DFT (PBEsol) predicts that wurtzite GaP in P63mc (+0.8% uniaxial strain along [11-20]) has a harmonic average of the effective mass of holes over crystal directions of 0.255 m_e, a strain energy of 0.494 meV atom⁻¹ and a longitudinal stress in uniaxial tension (+) or compression (−) of 1.105 GPa. As measured, unstrained GaP (F-43m) has a hole mass of 0.5 m_e (mean value).

r2SCAN meta-GGA gives In3Ru in P42/mnm, #136 a lattice parameter along the a axis of 7.030 angstrom, a c of 7.307 angstrom, a ρ of 8.195 g/cc, an average nearest-neighbor distance of 2.672 angstrom, a minimum first-shell distance around In of 2.655 angstrom and a longest In–neighbour distance in the first coordination sphere of 2.787 angstrom. Measurements on it find a = 7.003, c = 7.247 Å (diffraction).